## lautite (CuAsS) [Pnma]
DFT (PBEsol) results
volume: 18.9 Å³/atom
measured: volume 19.35 Å³/atom (298 K, diffraction)